First-principles data

Formula & Symmetry & System & experimental value & Functional & Result \\
\hline
Fe1 O6 Ta2 & P4₂/mnm & - & volume 11.52 Å³/atom (diffraction) & DFT-r2SCAN & volume 12 Å³ per atom \\
Co4 La1 Ni1 & P6̄m2 & - & - & DFT-r2SCAN & formation energy 0.0 eV per atom \\
Na6 O10 Ru3 & P1 & pH: 7 & - & a Pourbaix diagram (r2SCAN, with tabulated energies of ions and oxides) & driving force to decompose in water at pH 7 and 1.23 V 0.31 eV per atom; share of its atoms other than O and H that dissolve or leave as gas at pH 7 and 1.23 V 67 %; volume of the solids with oxygen that it turns into at pH 7 and 1.23 V, over its own 0.4 \\
(NH4)2MnCl6 & I4/m & - & - & r2SCAN with spin-orbit coupling in second variation & orbital moment of the most magnetic atom in r2SCAN 0.000 μB \\